Calculated properties

Ge6SnSi3C6 (Pm) (+2% equibiaxial strain in (001)) was studied in HSE06, where its computed minimum direct energy gap equals 0.782 eV and its avg. in-plane stress (+ = tension) equals 7.012 GPa. InAl4As4Sb (I-4m2) (under 2 GPa pressure) was studied in HSE06, where its computed minimum direct energy gap equals 1.683 eV and its median photon energy hν for optical transitions equals 4.869 eV. Within GW (G0W0 from PBEsol), LiScPb2O6 (R3) is found to have a computed minimum direct energy gap of 1.999 eV. Ti2SnSSe5 (P3m1) was studied in HSE06+D3(BJ), where its computed minimum direct energy gap equals 0.616 eV. C4H8N2O3 (P21) (under 3 GPa pressure) was studied in LDA, where its computed minimum direct energy gap equals 4.364 eV. WSSe (P3m1) ((0001) biaxial strain, ε_∥ = +1.5%, ε_⊥ = 0) was studied in HSE06+D3, where its computed minimum direct energy gap equals 0.962 eV, its m_h* (harmonic average over directions) equals 0.764 m_e, its strain energy equals 7.196 meV/atom and its avg. in-plane stress (+ = tension) equals 4.059 GPa. In the lab, WSSe (alloy, P63/mmc) shows an optical gap of 1.77 eV (1 layer, micro-photoluminescence peak). Na3GaI4 (I4/mmm) (+3% [110] uniaxial strain, lateral dimensions fixed) was studied in TASK, where its computed minimum direct energy gap equals 3.281 eV. Within HSE12s, Sn3Cd3SSe5 (P3m1) (keeping the Pb3Cd3SSe5 lattice) is found to have a computed minimum direct energy gap of 1.372 eV. Within HSE06+D3(BJ), BiIn5S2Te7 (Cm) is found to have a computed minimum direct energy gap of 0.774 eV. Within HSEsol, BaSrTi2O6 (Cm) is found to have a computed minimum direct energy gap of 3.667 eV. Experiment gives BaSrTi2O6 (alloy, Pm-3m) a smallest direct gap of 3.96 eV (film, optical transmittance). Pb3CdTe4 (R-3m) (+1.2% equibiaxial strain in (0001)) was studied in HSE12+SOC, where its computed minimum direct energy gap equals 0.578 eV. HBr phase III ((001) biaxial strain, ε_∥ = +2.4%, ε_⊥ = 0) was studied in PBEsol+D3(BJ), where its computed minimum direct energy gap equals 4.803 eV. Within optB86b-vdW, Rb2MgIBr3 (Immm) (under 1.5 GPa pressure) is found to have a computed minimum direct energy gap of 3.803 eV. Within PBEsol0, Rb2SBr4 (I4/mmm) (shear strain of +4.5% between the [100] and [001] directions) is found to have a computed minimum direct energy gap of 3.870 eV. Within rVV10, C6H8N10O10 (P-1) is found to have a computed minimum direct energy gap of 2.228 eV. AsOF (Cc) was studied in HSE06+D3, where its computed minimum direct energy gap equals 5.622 eV and its m_h* (harmonic average over directions) equals 1.629 m_e.